Simulation summary

## Ba2PdZn2 (space group C2/m)
r2SCAN results
partial DOS of Ba 5d states at E_F per eV and Ba atom: 0.85
partial DOS of Pd 4d states at E_F per eV and Pd atom: 0.11
partial DOS of Zn 3d states at E_F per eV and Zn atom: 0.005

## Ir2Ga9 (space group Pc)
r2SCAN results
calculated band gap including spin-orbit coupling: 0.00 eV
measured: band gap 0 eV (a metal, no gap)

## CsNaAsCl6 (space group P312)
HSE06 results
calculated minimum direct energy gap: 1.05 eV

## NaBaBiZrO6 (space group F-43m)
r2SCAN results
m_e*: 0.36 mₑ

## Bi12ZnO20 (space group I23)
HSE06 results
maximum absolute local magnetic moment on O (atomic-sphere integration): 0.16 μB

## Ba8As5F (space group I-4)
r²SCAN+rVV10 results
average Bader volume per Ba atom: 29.8 Å³
average Bader volume per As atom: 42.7 Å³
average Bader volume per F atom: 22.9 Å³

## MnP5O15 (space group P21/m)
r²SCAN+U+rVV10 results
electron occupation of the 3d subshell per manganese atom: 4.7
normalized first moment of the occupied Mn 3d projected density of states about the VBM: -5.05 eV
electron occupation of the 3p subshell per phosphorus atom: 1.1
normalized first moment of the occupied P 3p projected density of states about the VBM: -6.18 eV
electron occupation of the 2p subshell per oxygen atom: 4.9
normalized first moment of the occupied O 2p projected density of states about the VBM: -3.60 eV

## Ag2HgSeI2 (space group Cmc21)
r²SCAN+rVV10 results
energy above the ground-state hull: 7 meV atom⁻¹
energy of cohesion: 2.37 eV atom⁻¹
density: 6.52 g cm⁻³
formation energy with SOC: -0.252 eV atom⁻¹

## CsAg2Br2Cl (space group Cmcm)
r²SCAN+rVV10 results
m_e*: 0.39 mₑ

## Ba3Cr2NbO9 (space group P-3m1)
r²SCAN+U results
average Bader volume per Ba atom: 20.1 Å³
average Bader volume per Cr atom: 7.4 Å³
average Bader volume per Nb atom: 8.9 Å³
average Bader volume per O atom: 11.9 Å³

## CePt3B (space group P4mm)
r2SCAN results
plasma frequency ω_p: 3.04 eV
square root of the mean-square Fermi velocity: 3.45 ×10⁵ m/s
resistivity–mean free path product (ρλ): 25.7 ×10⁻¹⁶ Ω m²
plasma frequency along the direction where it is lowest: 2.78 eV
largest principal value of ω_p: 3.49 eV
ρ_0λ along the best axis: 17.8 ×10⁻¹⁶ Ω m²

## SrYAgSe3 (space group P21/m)
r²SCAN+rVV10 results
volume: 26 Å³/atom

## Pd5PtAs (space group P4/mmm)
r2SCAN results
σ_abs/V for a small spherical nanoparticle in water at λ = 400–700 nm: 17 μm²/μm³
σ_abs/V for a small spherical nanoparticle in water at λ = 700–1350 nm: 4.6 μm²/μm³

## Ba3SrAl8 (space group R3m)
r2SCAN results
real part ε_1 of the complex permittivity for 633 nm light: -8.8
ε_2 at 633 nm: 18

## CaZrMn4Si4 (space group P4/mmm)
r2SCAN results
remark: metallic, and in good metals electrons carry most of the heat
bulk-to-shear modulus ratio: 1.54
longitudinal acoustic velocity: 6.88 km s⁻¹
speed of sound (transverse waves): 4.06 km s⁻¹
average elastic wave velocity v_m: 4.50 km s⁻¹
T_Debye: 540 K
κ_ph,min: 1.4 W/m·K

## Li3CuF6 (space group Pna21)
r2SCAN results
fully spin-polarised energy range at the top of the valence band: 0.33 eV
energy of the other spin channel's band edge above the conduction band minimum: 6.28 eV